HSE06@PBE gives Zr3Ge3N8 in R3 a computed Eg of 3.37 eV.
DFT (LDA) gives AlIn2N3 in P-3m1 (on the lattice of AlSc2N3) (remark: without LO-TO splitting) a maximum zone-center phonon frequency (no LO-TO splitting) of 694 cm⁻¹.
DFT-PBEsol predicts that Co₂P in Fm3̄m, no. 225 (fixed Ir₂P cell) has an incompressibility of 56 GPa.
PBE+U gives GdIrC₄ in Pbam, no. 55 a net magnetization of 1.18 μB/atom.
DFT-PBE gives GeSnO3 in I4/m (at 0.5 GPa) a unit-cell parameter a of 13.50 angstrom, a c of 3.728 angstrom, a ρ of 4.678 g cm⁻³, a mean nearest-neighbour (NN) spacing of 1.962 angstrom and an avg. NN distance at the Sn site (5 neighbors) of 2.057 angstrom.
DFT-PBEsol gives LaLuAl₂O₆ in P4/mmm, no. 123 (under 4.5 GPa) a cell volume per atom of 10.0 Å^3/atom.
DFT (r2SCAN) gives OsPAs in Pmn2₁, no. 31 a directional harmonic mean hole mass ⟨1/mh*⟩⁻¹ of 1.029 m_e.
SevenNet-l3i5 (machine-learned potential) predicts that Ga2LuAlO6 in R3 (-2% uniaxial strain along [0001]) has a cell volume per atom of 10.3 Å^3/atom.
DFT-PBEsol gives Zr₂Ga₃Al₃ in I4̄m2, no. 119 (+1.6% (001) biaxial strain) an out-of-plane strain ε⊥ for the (001) orientation of -0.822 %.
DFT-PBE predicts that LaScAl₂O₆ in P3̄m1, no. 164 (-0.5% (101̄0) biaxial strain) has a conduction-band effective mass of 0.41 m_e.
r2SCAN+D3(BJ) gives MgPb in P4/mmm (remark: doubtful: it relaxed to a cell whose proportions differ from the given one's by over 8%) a density of electronic states g(E) within roughly 0.2 eV on either side of the Fermi level of 0.417 states/eV per atom and a mean Fermi speed of 12.96 10⁵ m/s.
DFT-PBE gives LuVSi2 in Cmmm a net magnetization of 0.07 μB/atom.
PBEsol0 gives tetragonal SiS2 in I-42d (-0.75% biaxial strain in the (001) plane) a computed Eg^dir of 4.427 eV.
DFT-PBEsol predicts that cubic CsPbI₃ (under 2 GPa) has a cell volume per atom of 44.8 Å^3/atom. When CsPbI3 (Pnma) at ambient pressure is measured, the volume is 44.51 Å³/atom (295 K, diffraction).
RPBE gives Ga₃N₂P in P3m1, no. 156 a formation energy of -0.21 eV atom⁻¹.
PBE+D3(BJ) gives WMoS₂Se₂ in P6̄m2, no. 187 (+1.2% (0001) biaxial strain) a cell volume per atom of 18.9 Å^3/atom.
PET-MAD-S 1.6 (machine-learned potential) predicts that Pb₆PAs₃ in R3̄m, no. 166 has a lowest q = 0 optical phonon frequency ν_opt (minus sign if imaginary) of -70.31 cm⁻¹.
PW91 predicts that RuPd₂NiGe₂ in P4̄m2, no. 115 (+1% (001) biaxial strain) has a density of electronic states g(E) within roughly 0.2 eV on either side of the Fermi level of 0.761 states/eV per atom.
PET-OMAD-S (machine-learned potential) gives BaBiO₂Br in I4mm, no. 107 (+2% strain along [110], no Poisson relaxation) a strain energy per atom of 2.920 meV/atom and a stress along the uniaxial loading direction (positive for tension) of 2.067 GPa.
MACE-MPA-0 (machine-learned potential) predicts that LuVIn in Fmm2 (-0.75% biaxial strain in the (010) plane) has a strain energy per atom of 0.917 meV/atom and an average in-plane stress (σxx + σyy)/2 (tensile > 0) of -0.917 GPa.
PET-OMat-S (machine-learned potential) gives In₇P₄As₃ in R3m, no. 160 a cell volume per atom of 27.8 Å^3/atom.
DFT-PBEsol gives Mg₃CdO₄ in Pm3̄m, no. 221 (-2% (001) biaxial strain) a static k value of 21.1.
DFT-PBE gives HfNbGe₂O₈ in P4̄m2, no. 115 (under 3 GPa) a cell volume per atom of 10.7 Å^3/atom.
MACE-MPA-0 (machine-learned potential) gives monoclinic ZrO₂ in P2₁/c, no. 14 (+0.75% (001) biaxial strain) a cell volume per atom of 12.4 Å^3/atom. When unstrained ZrO2 (P21/c) is measured, the volume is 11.73 Å³/atom (298 K, diffraction).
rev-vdW-DF2 gives PbCdS2 in P3m1 a cell volume per atom of 25.5 Å^3/atom.
TPSS gives rock-salt TbSe in Fm-3m a cell volume per atom of 24.6 Å^3/atom. As measured, TbSe (Fm-3m) has a volume of 23.65 Å³/atom (diffraction).
DFT (LDA) gives AgAuCuBi in P3m1, no. 156 a density of electronic states g(E) within roughly 0.2 eV on either side of the Fermi level of 0.361 states/eV per atom.
MACE-MPA-0 (machine-learned potential) gives BaSrAs₄O₁₂ in P2/m, no. 10 an incompressibility of 104 GPa.
PW91 predicts that CsCl-type HfOs has a cell volume per atom of 17.3 Å^3/atom. In experiments on HfOs (Pm-3m), the volume is 16.99 Å³/atom (diffraction).
PET-OMat-S (machine-learned potential) predicts that Ni₃Si₂ in P6̄m2, no. 187 has a cell volume per atom of 12.0 Å^3/atom.
DFT-PBEsol predicts that HfZrGe₂O₈ in Cm, no. 8 (remark: doubtful) has a conduction-band effective mass of 0.92 m_e.
DFT-PBEsol gives In₅Sb₄As in R3m, no. 160 (+3% uniaxial strain parallel to [0001]) a unit-cell parameter a of 4.523 angstrom, a c of 57.41 angstrom, a ρ of 5.565 g cm⁻³, a mean nearest-neighbour (NN) spacing of 2.778 angstrom, a minimum first-shell coordination distance d_min of As of 2.677 angstrom and a longest As–neighbour distance in the first coordination sphere of 2.735 angstrom.